Formula  System  Method  Volume [Å³/atom]  experimental value
rock-salt CrN  -  MACE-MPA-0 (machine-learned potential)  9  volume = 8.92 Å³/atom (diffraction)
wurtzite MgTe  4 GPa  DFT (r2SCAN)  31  MgTe (P63mc) at ambient pressure: volume = 32.42 Å³/atom (diffraction)